Calculated properties

| Formula | Space group | System | Functional | Result | experiment |
|---|---|---|---|---|---|
| Sn2Pb2S2SeTe | Pm | 2 + 2 superlattice | PET-OMAD-S (machine-learned potential) | bulk modulus B 37 GPa | - |
| Zr₂CS MAX phase | - | - | GGA-PBEsol | volume per atom 15 Å^3/atom | volume = 15.12 Å³/atom (diffraction) |